Computed values

Calculations on hexagonal Mg<sub>2</sub>PtSi [P6<sub>3</sub>/mmc] with SevenNet-0 (machine-learned potential) yield a cell volume per atom of 17.3 A^3/atom. Experimentally, it has a volume of 16.73 Å³/atom (diffraction). Calculations on ε1-Cu<sub>3</sub>Ge [Pmmn] (-0.5% uniaxial strain parallel to [001]) with MACE-MPA-0 (machine-learned potential) yield a cell volume per atom of 12.8 A^3/atom. With SG4, we obtain for rhombohedral TiMoC [R-3m] a cell volume per atom of 12.4 A^3/atom. Calculations on orthorhombic Ba<sub>6</sub>ZrTe<sub>3</sub>Se<sub>5</sub> [Fmm2] with DFT (LDA) yield a cell volume per atom of 37.1 A^3/atom.